crystal	symmetry	case	functional	remark	result	lab value
Ge2Bi2SeSTe3	Cm	under 4 GPa pressure	MACE-MPA-0 (machine-learned potential)	-	cell volume per atom 27.8 Å^3/atom	-
lead hafnium titanium oxide (Pb2HfTiO6)	P4/mmm	under 4.5 GPa pressure	DFT (PBEsol)	-	direction-averaged hole mass mh (harmonic mean) 0.409 m0	-
1T-PtSe2	-	(0001) plane strained biaxially by -1.5%	PBE+D3(BJ)	-	strain perpendicular to the (0001) plane 2.217 %	-
zirconium titanium carbide (ZrTiC2)	P4/mmm	-	DFT (PBE)	-	elastic constant C13 105.5 GPa; elastic constant C33 478.9 GPa; elastic constant C44 156.7 GPa; Poisson's ratio (Voigt–Reuss–Hill average) 0.209; aggregate compressional wave velocity VP 8.809 km/s; aggregate shear-wave velocity VS 5.344 km/s	-
tantalum vanadium silicide (TaVSi4)	P2	(001) plane strained biaxially by +3%	PET-MAD-S 1.6 (machine-learned potential)	-	E(ε) − E(0) 30.35 meV/atom; average in-plane stress (σxx + σyy)/2 (tensile > 0) 11.38 GPa	-
MoO3-II	-	-	GW (G0W0@PBE)	-	calculated minimum direct band gap 4.021 eV	MoO3 (orthorhombic alpha-MoO3, Pnma): smallest direct gap 3.2 eV (nanostructure, diffuse reflectance spectroscopy)
TiCoCuAl intermetallic	P4mm	(001) plane strained biaxially by +1.6%	PW91	-	mean density of states in a window of roughly ±0.2 eV centred on EF 0.752 states/eV per atom; ⟨vF⟩ 2.863 10⁵ m/s	-
rocksalt PbSe	-	-	DFT (PBE)	-	aggregate compressional wave velocity VP 3.246 km/s; aggregate shear-wave velocity VS 1.860 km/s; Debye temperature ΘD from the average sound velocity 198.1 K	longitudinal speed of sound 3200 m/s (300 K, ultrasonic pulse-echo), transverse speed of sound 1760 m/s (NaCl type), Debye temperature 138 K (cubic, single crystal)
V6CuNi intermetallic	Pm-3	-	MACE-MPA-0 (machine-learned potential)	-	formation energy -0.02 eV per atom	-
tin bismuth telluride (SnBi2Te4)	I-4m2	-0.5% [001] uniaxial strain	rev-vdW-DF2	-	calculated energy band gap 0.00 eV	-
hafnium tin oxide (HfSnO4)	I4_1md	under 15 GPa pressure	revTPSS	-	cell volume per atom 11.8 Å^3/atom	-
indium antimonide (InSb)	P4/mmm	initial space group P4/mmm	hybrid DFT (HSE06)	-	calculated energy band gap 0.00 eV	InSb (ZnS type, F-43m): band gap 0.17 eV (298 K)
lithium cadmium iron fluoride (Li2CdFeF7)	Ima2	-	PBE+U	-	maximum spin magnetic moment on a single atom 4.430 μB	-
copper indium telluride (CuInTe2)	P4/mmm	-	DFT (PBE)	-	cell volume per atom 26.0 Å^3/atom	CuInTe2 (I-42d): volume 29.33 Å³/atom (diffraction)
L10 NiPt	P4/mmm	-	TPSS	-	mean density of states in a window of roughly ±0.2 eV centred on EF 1.302 states/eV per atom; ⟨vF⟩ 3.473 10⁵ m/s; spin polarisation in the vicinity of the Fermi level -60.17 %; maximum spin magnetic moment on a single atom 0.779 μB	Ni0.5Pt0.5 (alloy, Fm-3m): ordered moment 0.28 μB (for Ni, magnetic diffuse neutron scattering)
VNiCu intermetallic	Imm2	+1.5% [001] uniaxial strain	DFT (LDA)	-	cell volume per atom 11.1 Å^3/atom	-
titanium rhenium germanide (TiReGe)	P-62m	+1% [11-20] uniaxial strain	DFT (PBE)	-	cell volume per atom 15.3 Å^3/atom	-
CeLaSb2Te2	P4mm	-1.5% strain along [100], no Poisson relaxation	DFT (PBEsol)	doubtful	mean density of states in a window of roughly ±0.2 eV centred on EF 1.018 states/eV per atom; spin polarisation in the vicinity of the Fermi level 70.98 %	-
Cd2SSe	P-4m2	-	DFT (PBE)	without LO-TO splitting	maximum zone-center phonon frequency (no LO-TO splitting) 236 cm-1	-
SnZnSeTe	P3m1	-	PET-MAD-S 1.6 (machine-learned potential)	-	elastic constant C11 52.09 GPa; elastic constant C12 22.75 GPa; elastic constant C13 19.05 GPa; elastic constant C33 38.81 GPa; elastic constant C44 -3.37 GPa	-
Ti2MoNbRu4 intermetallic	Pmmm	-	DFT (r2SCAN)	-	formation energy -0.43 eV per atom	-
HfSSe	P3m1	ordered, space group P3m1, 50% unlike pairs	MACE-MPA-0+D3(BJ) (machine-learned potential)	-	cell volume per atom 22.7 Å^3/atom	-
ScZr2V	Pmm2	-	DFT (PBE)	-	mean density of states in a window of roughly ±0.2 eV centred on EF 1.182 states/eV per atom; ⟨vF⟩ 2.215 10⁵ m/s; spin polarisation in the vicinity of the Fermi level 4.62 %; maximum spin magnetic moment on a single atom 1.353 μB	-
zirconium tungsten selenide (ZrWSe4)	-	sheet	DFT (PBEsol)	-	nearest-neighbor distance averaged over all atoms 2.577 angstrom; thickness between the outermost atoms 3.364 angstrom; unit-cell parameter a 3.481 angstrom; unit cell dimension b 6.021 angstrom; mean distance between the tungsten site and the 6 closest atoms 2.563 angstrom	-
BaSrHfSnO6	Pmmm	-	MACE-MPA-0 (machine-learned potential)	-	lowest optical phonon frequency at Γ (imaginary shown as negative) -56.13 cm-1	-
cadmium zinc sulfide (CdZnS2)	P3m1	ordered, space group P3m1, 25% unlike pairs	Stillinger-Weber (force field)	-	cell volume per atom 22.1 Å^3/atom	-
YGa4N5	Immm	-	DFT (LDA)	doubtful: it includes the strain energy of another functional's geometry	formation energy -0.59 eV per atom	-
Mn2PF	Pm	-	DFT (PBE)	-	mean density of states in a window of roughly ±0.4 eV centred on EF 0.354 states/eV per atom; maximum spin magnetic moment on a single atom 3.700 μB	-
SrCaNCl	R3m	-	DFT (PBEsol)	doubtful	direction-averaged hole mass mh (harmonic mean) 2.366 m0	-
CdSeO3	Pnma	(010) plane strained biaxially by +0.8%	DFT (PBE)	-	cell volume per atom 14.7 Å^3/atom	unstrained CdSeO3 (Pnma): volume 13.43 Å³/atom (298 K, diffraction)
CoNiGeSi	Pmn21	+2.4% uniaxial strain along [010]	SevenNet-0 (machine-learned potential)	-	cell volume per atom 12.6 Å^3/atom	-
hafnium titanium vanadium oxide (HfTiV2O8)	Imm2	-	DFT (LDA)	-	cell volume per atom 10.3 Å^3/atom	-